Calculated properties

## CdI2-type PdTe2, at 6 GPa
MACE-MPA-0 (machine-learned potential) results
minimum optical phonon frequency ω_min at the Γ point (imaginary modes negative): 86.79 cm-1

## wurtzite GeSi (#186), uniaxial ε_[11-20] = -4.5%, ε_⊥ = 0
PET-OMAD-S (machine-learned potential) results
minimum optical phonon frequency ω_min at the Γ point (imaginary modes negative): 62.84 cm-1

## cubic BAs (F-43m), -2.4% biaxial strain in the (001) plane
PBE results
minimum optical phonon frequency ω_min at the Γ point (imaginary modes negative): 703.7 cm-1

## Br2CuFTa (#47)
PET-OMat-S (machine-learned potential) results
minimum optical phonon frequency ω_min at the Γ point (imaginary modes negative): -33.49 cm-1

## CoTe2Zn (#156)
MACE-MPA-0 (machine-learned potential) results
minimum optical phonon frequency ω_min at the Γ point (imaginary modes negative): 46.68 cm-1

## Cr2Si (#164)
PET-OMat-S (machine-learned potential) results
minimum optical phonon frequency ω_min at the Γ point (imaginary modes negative): 152.4 cm-1

## S3TeW2 (#26), [100] axis strained uniaxially by -3.6%
PBE+D3(BJ) results
minimum optical phonon frequency ω_min at the Γ point (imaginary modes negative): 28.14 cm-1
mean clamped-ion dielectric constant: 13.14
n_∞ (orientational average): 3.625

## CoSiV (#216)
PET-OMat-S (machine-learned potential) results
minimum optical phonon frequency ω_min at the Γ point (imaginary modes negative): 296.1 cm-1

## hcp Cu
PBEsol results
minimum optical phonon frequency ω_min at the Γ point (imaginary modes negative): 112.4 cm-1

## zinc blende BeSe (#216), [111] axis strained uniaxially by -3.6%
PBEsol results
minimum optical phonon frequency ω_min at the Γ point (imaginary modes negative): 517.8 cm-1
mean clamped-ion dielectric constant: 6.172
n_∞ (orientational average): 2.484
birefringence (n_e − n_o): -0.027
measured: unstrained BeSe (F-43m): electronic permittivity = 6.1

## Na3As-type Li3P, +3% isotropic strain within the (0001) plane
revPBE+D3(BJ) results
minimum optical phonon frequency ω_min at the Γ point (imaginary modes negative): 130.5 cm-1

## AlInN2 (#156), [0001] axis strained uniaxially by +1%
PET-OMat-S (machine-learned potential) results
minimum optical phonon frequency ω_min at the Γ point (imaginary modes negative): 146.7 cm-1

## C5Si4Ta (#44)
MACE-MPA-0 (machine-learned potential) results
minimum optical phonon frequency ω_min at the Γ point (imaginary modes negative): 129.1 cm-1

## Lu2MgO4 (#139)
MACE-MPA-0+D3(BJ) (machine-learned potential) results
minimum optical phonon frequency ω_min at the Γ point (imaginary modes negative): -123.6 cm-1

## SSn3Te2 (#139)
PET-MAD-S 1.6 (machine-learned potential) results
minimum optical phonon frequency ω_min at the Γ point (imaginary modes negative): -124.6 cm-1

## CSiSnZr (#31)
MACE-MPA-0 (machine-learned potential) results
minimum optical phonon frequency ω_min at the Γ point (imaginary modes negative): 50.24 cm-1